Calculated properties

intermetallic Hf$_{2}$Nb$_{5}$Ga$_{3}$Al$_{20}$ (space group Cmmm) by r2SCAN → volume per atom 16 Å^3/atom
paramontroseite vanadium(IV) oxide by r2SCAN → volume per atom 11 Å^3/atom; vs measured: volume 11.21 Å³/atom (diffraction)